| Formula | Space group | System | Method | Remark | Result | observed |
|---|---|---|---|---|---|---|
| interstitial of Mo within the atomic layer of unsupported monolayer 2H-MoSSe (Janus) | - | - | r2SCAN+rVV10 | the same atoms are lower as another defect; such values missed their lab check | transition level above valence band (+2/+1) -0.71 eV; transition level below conduction band (+2/+1) 2.38 eV; transition level relative to the vacuum level (+2/+1) -6.59 eV; transition level above valence band (+1/0) 0.18 eV; transition level below conduction band (+1/0) 1.49 eV; transition level relative to the vacuum level (+1/0) -5.70 eV | - |
| MoF4 on Si-terminated Mo3Si(110) | - | - | optB88-vdW//rev-vdW-DF2 | the same calculation in rev-vdW-DF2 missed its lab check on binding energies; a bond is so stretched that an adsorbate may be little more than its pieces | harmonic free energy of adsorption at 10 Pa (200 °C) -1.85 eV; harmonic free energy of adsorption at 10 Pa (300 °C) -1.55 eV; harmonic free energy of adsorption at 10 Pa (400 °C) -1.25 eV | - |
| amorphous mixed oxide of indium, gallium and zinc in the atomic proportions 4:1:1 | - | O atom (bonded to 2 In and 1 Ga; 3.33 Å from the defect) at an O vacancy (charge +2; the missing O was bonded to 2 In and 2 Ga; nearest metals Ga at 2.2 Å, In at 2.3 Å, In at 2.5 Å, Ga at 2.8 Å and Zn at 3.3 Å) | HSE06 on r2SCAN geometries | such values missed their lab check; a learned potential made the glass; includes a lasting rearrangement of the glass | quadrupole coupling C_Q of ¹⁷O 4.27 MHz | - |
| polar orthorhombic (Pca21) Hf0.5Zr0.5O2 with Fe on 18.8% of the cation sites and compensating vacancies on 4.69% of the O sites | - | stress-free, one quasi-random Hf13Zr13Fe6O61 cell, single domain, axis 1 the long one and 3 along the polarization as counted from fluorite | r2SCAN+rVV10 | not checked against measurements; an electronic state is unsure | elastic constant C44 69 GPa; elastic constant C55 69 GPa; elastic constant C66 95 GPa | - |
| the gas-phase reaction CoH(CO)4 → CoH(CO)3 + CO | - | - | PBE0-D3(BJ) | this method missed its lab check | bond dissociation enthalpy at 298 K 151.4 kJ/mol; reaction entropy at 298 K and 1 bar 164 J/(mol K) | - |
| hexagonal scandium copper silicide ScCuSi | P-62m | r2SCAN structure | r2SCAN + Boltzmann transport with a constant mean free path | not checked against measurements | transverse orbital magnetoresistance Δρ/ρ (averaged over three axes, with field times mean free path at 100 T nm) 1.6 %; transverse orbital magnetoresistance Δρ/ρ (averaged over three axes, with field times mean free path at 1000 T nm) 57 %; longitudinal orbital magnetoresistance Δρ/ρ (averaged over three axes, with field times mean free path at 100 T nm) 0.57 %; longitudinal orbital magnetoresistance Δρ/ρ (averaged over three axes, with field times mean free path at 1000 T nm) 13 % | - |
| FeI⁻ formation by electron attachment to gas-phase FeI2 with loss of a neutral iodine atom | - | - | PBE0-D3(BJ)//ωB97X-D3(BJ) | not checked against measurements | thermochemical threshold energy at 0 K 1.72 eV | - |
| borophosphosilicate glass with a 3:2:14 molar ratio of boron to phosphorus to silicon (model composition Si28B6P4O75) | - | one Kr atom, at one cell's bottleneck, in a ring of 5 Si, 1 B, 1 P and 7 O atoms, centred 2.05 Å from the nearest atom of the undisturbed glass, closest contact Kr to O 2.66 Å | transition-state theory on r2SCAN+rVV10 | not checked against measurements; the glass is a bond-switching model; uncertain by an order of magnitude or more; a real film may be far more permeable | log10 of the permeability in mol/(m s Pa) (that cell's, dilute gas, 25 °C) -40.4; log10 of the permeability in mol/(m s Pa) (that cell's, dilute gas, 200 °C) -30.7; log10 of the permeability in mol/(m s Pa) (that cell's, dilute gas, 400 °C) -25.8; log10 of the permeability in mol/(m s Pa) (that cell's, dilute gas, 900 °C) -20.8 | - |
| gas-phase reaction ZnH(nPr) → ZnH + nPr | - | - | CCSD(T)//PBE0-D3(BJ) | the same calculation in ωB97M-V missed its lab check | bond dissociation enthalpy at 298 K 304.1 kJ/mol | - |
| gaseous InMe2(OiPr) | - | name: isopropoxodimethylindium | CCSD(T)//ωB97X-D3(BJ) | not checked against measurements | vertical ionization energy 9.09 eV; adiabatic ionization energy 8.30 eV; adiabatic electron affinity 0.57 eV; anion vertical detachment energy 1.41 eV | - |
| hexagonal titanium (Ti) | P63/mmc | intrinsic I1 fault on the (0001) plane | DFT-r2SCAN | not checked against measurements | fault energy 186 mJ/m²; fault energy before relaxation 190 mJ/m² | - |
| monoclinic BiSbTe3 | P2/m | La_Bi center, an ordered alloy, in the growth that favours it most, with chemical potentials relative to the elements of -4.46 eV for La and -0.34 eV for Bi | r2SCAN+rVV10 with HSE06 band edges | an unsure finite-size correction; not checked against measurements | formation energy with Fermi level at valence band top (charge 0) 0.71 eV; formation energy with Fermi level in mid gap 0.71 eV | - |
| SiO2 on relaxed Si0.5Ge0.5(001) | - | Si atom (bonded to 3 Si at 2.28 to 2.33 Å and 1 Ge at 2.40 Å; 2.3 Å into the Si0.5Ge0.5 from the interface) in a stack | DFT-HSE06 | one small model of the interface; the alloy is an ordered stand-in | intrinsic-atomic-orbital (IAO) charge of Si (ground state) -0.15 e | - |
| gas-phase reaction GaCl2(OiPr) → GaCl2(OH) + propene | - | - | ωB97M-V//PBE0-D3(BJ) | not checked against measurements | activation enthalpy at 298 K (one step) 240.2 kJ/mol; Gibbs energy of activation at 298 K and 1 bar (one step) 238 kJ/mol; Gibbs energy of activation at 500 K and 1 bar (one step) 237 kJ/mol; Gibbs energy of activation at 700 K and 1 bar (one step) 235 kJ/mol | - |
| InGaZnO4 (amorphous) | - | Ga atom (bonded to 4 O; 3.15 Å from the defect) at an O vacancy (charge +2; the missing O was bonded to 1 Ga and 2 Zn; nearest metals Zn at 2.2 Å, Ga at 2.5 Å, Zn at 2.8 Å, Ga at 3.1 Å and Ga at 3.5 Å) | DFT-r2SCAN | such values missed their lab check; a learned potential made the glass | quadrupole coupling C_Q of ⁷¹Ga -28.2 MHz; field-gradient asymmetry η 0.47 | - |
| isolated neutral Nb–Tl diatomic system | - | lowest electronic state found, head-on collision, by centre-of-mass energy | scalar-relativistic Hartree-Fock | not checked against measurements | distance of closest approach (at 300 eV) 0.989 Å; distance of closest approach (at 1000 eV) 0.741 Å; distance of closest approach (at 3000 eV) 0.539 Å | - |
| bare Cu(111) versus bare amorphous Al2O3 | - | initial uptake of HfCl4 after the inhibitor (dimethylamino)trimethylsilane (100 Pa; a layer with a one-molecule gap in each cell wherever it stays, which leaves bare Al2O3 with none), precursor at 10 Pa | transition-state theory on r2SCAN+rVV10 (no better than guessing on published processes) | this method missed its lab check on sticking probabilities; first steps on ideal surfaces, not a film's selectivity; one patch of a glass that a learned potential made; the limits are for a further step that takes 1 s or no time; this approach missed its lab check on selectivity; uptake on bare Al2O3 may be too high | lower limit of log10 of the uptake rate on Cu(111) over that on bare Al2O3 (150 °C) -3.0; lower limit of log10 of the uptake rate on Cu(111) over that on bare Al2O3 (250 °C) -5.5; lower limit of log10 of the uptake rate on Cu(111) over that on bare Al2O3 (350 °C) -7.2; upper limit of log10 of the uptake rate on Cu(111) over that on bare Al2O3 (150 °C) 0.0; upper limit of log10 of the uptake rate on Cu(111) over that on bare Al2O3 (250 °C) 0.0; upper limit of log10 of the uptake rate on Cu(111) over that on bare Al2O3 (350 °C) 0.0 | - |
| B19 MoIr | - | axes b < a < c | RPBE | - | lattice constant a 4.472 Å; lattice constant b 2.786 Å; lattice constant c 4.865 Å | a = 4.429, b = 2.752, c = 4.804 Å (diffraction, on the paper's own axes) |
| non-crystalline SiO2 carrying 4.1 OH per nm² of surface | - | C atom (in a molecule with no bond to the surface; bonded to 2 C and S) of intact adsorbed PhSH, coverage 0.69 per nm² | r2SCAN+rVV10 | one small patch, and a learned potential made the glass; the surface is metastable, as it has a lower form | bond length C-C 1.39 Å; bond length C-S 1.77 Å; height above the adsorbate-free surface's top heavy atom -0.1 Å | - |
| hexagonal beryllia (BeO) | P63mc | intrinsic I1 fault on the (0001) plane, under 2% tensile biaxial strain in the plane, repeated every 50 Å | DFT-r2SCAN | not checked against measurements | calculated band gap narrowing 0.031 eV; valence band edge relative to the perfect crystal's 0.010 eV; conduction band edge relative to the perfect crystal's -0.021 eV | - |
| interstitial H in amorphous In-Ga-Zn oxide (In:Ga:Zn = 2:3:1) | - | mean over samples | DD-PBE0 + transition-state theory with r2SCAN prefactors | a learned potential made the glass; the activation energy is too high, to judge by measurements | activation energy of the defect's diffusivity (charge +1, 100 to 400 °C) 1.34 eV | - |
| La_Hf in an MIM capacitor (monoclinic HfO2(010) dielectric, W(110) electrodes, 5.6 extra O/nm²) | - | 2.7 Å from the electrode's outer plane at interface 1, at a site bonded to 6 O, 9.4×10¹³ per cm² | DFT-r2SCAN | one site in one model | number of Bader electrons that the electrode gains from the defect -0.34; length of the La atom's shortest bond, to O 2.21 Å; Bader charge of the La atom 2.02 e | - |
| dissociative ionization of gaseous WH by electron impact to form W⁺ + H + 2 e⁻ | - | - | r2SCAN-D4//ωB97X-D3(BJ) | not checked against measurements; includes a large, rough spin-orbit shift | thermochemical threshold energy at 0 K 10.72 eV | - |
| amorphous mixed oxide of indium, gallium and zinc in the atomic proportions 5:1:3 | - | O atom (neighbours Zn at 1.99 Å (which has 4 O), In at 2.13 Å (6 O), In at 2.21 Å (5 O), In at 2.31 Å (6 O)), defect-free, quenched sample 2 | DFT-r2SCAN | not checked against measurements; a learned potential made the glass | initial-state O 1s binding-energy shift (relative to its element's mean in the defect-free film) -0.12 eV | - |
| isolated neutral Cs–Re diatomic system | - | lowest electronic state found, classical scattering by the repulsive part of the potential, by centre-of-mass energy | scalar-relativistic r2SCAN | not checked against measurements | momentum-transfer cross section (at 100 eV) 5.83 Å²; momentum-transfer cross section (at 300 eV) 3.81 Å²; momentum-transfer cross section (at 1000 eV) 2.19 Å²; momentum-transfer cross section (at 3000 eV) 1.23 Å² | - |
| cassiterite (stannic oxide) | - | Mg_Sn center, charge -2, no free-carrier scattering, 1e20 defects/cm³ | r2SCAN + T-matrix and Boltzmann transport | this method missed its lab check on dopants that give free carriers | mean phonon-defect scattering rate from the mass change alone (1.5 THz) 0.45 ns⁻¹; mean phonon-defect scattering rate from the mass change alone (2 THz) 1.4 ns⁻¹; mean phonon-defect scattering rate from the mass change alone (3 THz) 7.8 ns⁻¹; mean phonon-defect scattering rate from the mass change alone (4 THz) 28 ns⁻¹; mean phonon-defect scattering rate from the mass change alone (6 THz) 60 ns⁻¹; mean phonon-defect scattering rate from the mass change alone (8 THz) 39 ns⁻¹ | - |
| clean AlN(10-10) slab | - | C atom (bonded to H and 2 C; one of 5 alike) of intact adsorbed MgCp2, coverage 1.08 per nm² | PBEsol ΔSCF on r2SCAN+rVV10 geometries | not checked against measurements; partly dissociated, with a bond stretched by over 18% | core-level C 1s binding-energy shift (relative to C bonded to H, 2 C and Mg in gaseous MgCp2) -0.54 eV | - |
| gaseous TaCl4(OtBu)⁺ | - | doublet, cation of: (tert-butoxo)tetrachlorotantalum | ωB97X-D3(BJ) | - | highest Hirshfeld spin population on one Cl atom 0.50; Hirshfeld spin population on the tert-butoxo ligand 0.00 | - |
| beta-Si3N4 | P63/m | Ta on Si's site, charge +1, no free-carrier scattering, averaged over directions | PBEsol (partly with r2SCAN force constants) + T-matrix and Boltzmann transport | the same calculation in r2SCAN missed its lab check on dopants that give free carriers; the defect's scattering is probably a little low; rough, as it's largely extrapolated to long waves; this method makes the pure crystal's conductivity far too high | lattice thermal conductivity at 300 K (1e21 defects/cm³) 15.0 W/(m K) | - |
| a-SiC:H with 42 at.% H (modeled as Si40C44H60) | - | reaction Si-Si + H2 → Si-H + H-Si of one molecule with one Si-Si bond, at one 2.29 Å bond picked for a low transition state, with the attacked Si bonded to 2 C and 2 Si, and the leaving Si to 1 H, 2 C and 1 Si at angles of 94°, 107° and 116° to the bond | rev-vdW-DF2 on r2SCAN+rVV10 geometries | barely checked against measurements; the glass is a bond-switching model; other bonds change too; probably about 0.2 eV too low, to judge by coupled cluster on molecules | transition-state energy (relative to the free gas and the empty glass) 1.58 eV; activation barrier (from the molecule's lowest state beside the bond) 1.44 eV | - |
| gaseous Rh(hfac)(CO)2⁺ | - | doublet, cation of: dicarbonyl(hexafluoroacetylacetonato)rhodium | ωB97X-D3(BJ) | - | Rh-O distance (center to ligand) 1.984 Å; Rh-C distance (center to ligand) 1.986 Å; C-Rh-C angle 94 degrees; smallest C-Rh-O angle 87 degrees; largest C-Rh-O angle 179 degrees; O-Rh-O angle 92 degrees | - |
| gaseous CrF | - | name: chromium monofluoride | ωB97M-V without VV10//ωB97X-D3(BJ) | - | dipole moment 4.27 D | - |